NbScC2 (No. 166), (11-20) slab, 9.5 Å film | PET-OMAD-S (machine-learned potential) | surface energy per unit area 3.07 J m⁻²
AlGa2As3 (No. 44), (010) slab, 12.2 Å film | PBE+D3 | calculated band gap E_g 0.99 eV
BaSnF4 (P4/nmm), sheet, 1 layer | revPBE+D3(BJ) | calculated band gap E_g 4.36 eV
ordered W0.5Mo0.5Se0.25S0.75Te, 2D slab | DFT (r2SCAN) | calculated band gap E_g 1.22 eV
CuLi2TeS3I (No. 8) | DFT-PBE | Li–neighbour distance averaged over the 4 closest atoms 2.580 angstrom
RuLa2CaO6 (No. 148), iron-on-ruthenium substitution, 1 in 4 | DFT (r2SCAN) | lattice parameter a 5.907 angstrom | lattice constant c 13.43 angstrom | mean dopant–neighbour distance over the 6 closest atoms 1.917 angstrom | volumetric strain based on volume per atom -1.465 %
2H-SnS2, 2D slab, 1 layer | r²SCAN+rVV10 | cleaving energy 0.25 J m⁻²
SnSi2Ge3 (No. 156), neutral missing germanium atom (next to 4 Si), 24-atom cell, from the pure elements | DFT-PBEsol | defect formation energy 2.42 eV
Co2CaAs2 (No. 139) | DFT-PBE | lattice parameter a 4.023 angstrom | lattice constant c 10.28 angstrom | calculated density 6.146 g cm⁻³ | average nearest-neighbor distance 2.500 angstrom | minimum nearest-neighbour distance 2.334 angstrom; vs expt.: c = 10.273 Å (ThCr2Si2-type collapsed tetragonal, x-ray diffraction)
Zn5CdS3Se3 (No. 8) | DFT (LDA) | reciprocal of the direction-averaged inverse hole effective mass 0.320 m0
CoWHf (No. 69), (110) slab, 8.5 Å film | MACE-MPA-0 (machine-learned potential) | surface energy per unit area 2.25 J m⁻²
Li2HOI (Pnma), (001) surface, 9.9 Å film | DFT (r2SCAN) | conduction band minimum below the vacuum level 1.65 eV
ordered Sn0.25Ge0.5Si0.25O2 (No. 6) | r²SCAN+rVV10 | electron band mass 0.28 m0
TlAlS2 (No. 194), manganese-on-aluminum substitution, 1 in 8 | DFT (r2SCAN) | cell spin magnetic moment 3.996 μB | highest spin magnetic moment among all atomic sites 3.876 μB
SnTiSe4 (No. 74), (110) slab, 10.4 Å film | MACE-MPA-0 (machine-learned potential) | surface energy per unit area 0.20 J m⁻²
ordered W0.5Mo0.5Si2 (No. 12), (100) slab, 11.7 Å film | DFT-PBEsol | electron work function 4.52 eV
Ta3Hf (No. 65) | DFT-PBEsol | lattice parameter a 3.303 angstrom | b 4.738 angstrom | lattice constant c 9.474 angstrom | calculated density 16.16 g cm⁻³ | average nearest-neighbor distance 2.823 angstrom | minimum nearest-neighbour distance 2.802 angstrom
ordered Si0.25Ge0.75 (No. 115) | SevenNet-l3i5 (machine-learned potential) | Θ_D (elastic) 320.1 K
ordered CdSe0.8Te0.2 (No. 119), (100) slab, 4.5 Å film | revPBE | valence band maximum below the vacuum level 5.43 eV
Co3V (No. 139) | DFT-PBEsol | lattice parameter a 3.485 angstrom | lattice constant c 7.043 angstrom | calculated density 8.842 g cm⁻³ | average nearest-neighbor distance 2.464 angstrom | minimum nearest-neighbour distance 2.464 angstrom
Cu5Ni3Co4 (No. 25) | DFT-PBE | net spin moment 0.68 μ_B/atom
AlGaSe3 (No. 9), (010) slab, 13.7 Å film | DFT-PBE | valence band maximum below the vacuum level 5.99 eV
Mg7CaSi4 (No. 215) | DFT-PBE | reciprocal of the direction-averaged inverse hole effective mass 0.438 m0 | Hill-averaged shear modulus G_H 38.14 GPa | VRH-averaged elastic modulus E 91.60 GPa | maximum phonon frequency at Γ (simulation cell) 314.6 cm^-1 | mixing energy relative to Mg2Si and Ca2Si in the Fm-3m structure 16.68 meV atom⁻¹ | Hill-averaged Poisson ratio 0.201
Al3PN2 (No. 36), (110) slab, 15.1 Å film | PBE+D3(BJ) | calculated E_g^dir 2.646 eV
LiNaSiH6 (No. 216), (110) slab, 10.0 Å film | DFT-PBE | valence band maximum below the vacuum level 4.76 eV
GaSb, (110) film, about 9 Å thick, with P for the outermost Sb | DFT-PBEsol | average nearest-neighbor distance 2.453 angstrom | vertical distance between the top and bottom atoms 6.254 angstrom | distance from a substituted site to the nearest host atom in the film 2.354 angstrom
MoW2O9 (No. 164) | DFT-PBE | lattice parameter a 5.407 angstrom | lattice constant c 6.620 angstrom | calculated density 6.021 g cm⁻³ | average nearest-neighbor distance 1.910 angstrom | W–neighbour distance averaged over the 6 closest atoms 1.914 angstrom
Sc5InN6 (C2/m), (100) surface, 14.3 Å film | DFT-PBEsol | valence band maximum below the vacuum level 3.48 eV
ordered In0.5Al0.5Se (No. 8) | PBE+D3(BJ) | calculated band gap E_g 1.16 eV
orthorhombic MgSiN2 (No. 33), (010) slab, 6.5 Å film | DFT-PBEsol | valence band maximum below the vacuum level 5.46 eV
KSnAs (P63mc), (10-10) surface, 7.1 Å film | HSEsol | valence band maximum below the vacuum level 3.36 eV
Mg3Zn2O5 (R-3m), neutral Zn vacancy, 40-atom cell | DFT-PBEsol | mean outward NN displacement Δr around the defect 0.084 angstrom | max. displacement of host atoms 0.101 angstrom